Calculated properties

ordered Hf$_{0.5}$Ti$_{0.5}$O$_2$ [No. 51]
functional: PET-OMat-S+D3(BJ) (machine-learned potential)
volume: 12.7 Å³/atom

rock-salt YSb
functional: PET-OMAD-S (machine-learned potential)
volume: 28.6 Å³/atom
measured: volume 29.28 Å³/atom (diffraction)

PdNiInSb [Pmn21]
functional: DFT-r2SCAN
volume: 18.2 Å³/atom

cubic BaSnO$_3$ [No. 221]
functional: DFT-r2SCAN
volume: 14.2 Å³/atom
measured: volume 13.87 Å³/atom (diffraction)

ordered NiGe$_{0.5}$Si$_{0.5}$ [No. 26]
functional: PET-OMat-S (machine-learned potential)
volume: 12.9 Å³/atom

Na$_2$IrO$_3$ [No. 12]
functional: DFT-PBE
volume: 11.7 Å³/atom

ordered Ge$_{0.5}$Si$_{0.5}$O$_2$ [No. 14]
functional: rigid-ion Morse (force field)
volume: 8.9 Å³/atom

Ti$_2$InC MAX phase
functional: DFT-PBEsol
volume: 14.7 Å³/atom

Si2CN4 [Aea2]
functional: non-SCC DFTB (tight binding)
volume: 11.8 Å³/atom

Si3C2Ge [I-4m2]
functional: DFT-PBEsol
volume: 13.2 Å³/atom

α-GeS
functional: rVV10
volume: 22.2 Å³/atom
measured: volume 20.48 Å³/atom (diffraction)

Na$_4$SnS$_4$ [No. 114]
functional: PET-OMat-S (machine-learned potential)
volume: 24.6 Å³/atom

CuO [No. 131]
functional: PW91
volume: 11.2 Å³/atom
measured: CuO (C2/c): volume 10.13 Å³/atom (diffraction)

Sc$_2$FeCoO$_6$ [No. 146]
functional: DFT-r2SCAN
remark: doubtful
volume: 10.8 Å³/atom

PtPd$_3$Ni$_2$Si$_3$ [No. 38]
functional: PET-OMat-S (machine-learned potential)
volume: 13.4 Å³/atom

SnSSe [No. 156]
functional: PET-OMAD-S+D3(BJ) (machine-learned potential)
volume: 22.4 Å³/atom